orthorhombic Sr₂Fe₂O₅ (Fdd2, no. 43) by r²SCAN+U => volume 14.1 Å³ per atom [experiment: Sr2Fe2O5 (Ima2): volume = 13.57 Å³/atom (diffraction)]
monoclinic Ra₃BaSi₂O₄ (P2₁/m, no. 11), no spin by r2SCAN meta-GGA => volume 24.2 Å³ per atom
CaPbF6 (Fm-3m) by HSE06 hybrid DFT => calculated least direct gap 6.04 eV
cubic TiFe₃ (Pm3̄m, no. 221) by r2SCAN meta-GGA => volume 12.6 Å³ per atom
monoclinic K₄Cu₄AlF₁₅ (Pm, no. 6) by r2SCAN meta-GGA => energy of formation -2.62 eV per atom
hexagonal tantalum monochloride (P6₃/m, no. 176) by HSE06 hybrid DFT => calculated band gap 0.00 eV
monoclinic Ra₃SrTh₂O₈ (Cm, no. 8) by r2SCAN meta-GGA => volume 20.3 Å³ per atom
orthorhombic dichlorine tetroxide (P2₁2₁2₁, no. 19) by HSE06+D3 => calculated band gap 5.26 eV
tetragonal RbCoF₄ (P4/mmm, no. 123) by r²SCAN+U => mass that the first step gives off as F2 8.6 %
rhombohedral Ca₂CrRuO₆ (R3̄, no. 148) by r²SCAN+U => net moment 0.00 μB per atom
LiCuPdI6 (R3) by HSE06 hybrid DFT => calculated band gap 0.87 eV
monoclinic lithium nitridoborate by r²SCANh => calculated band gap 4.72 eV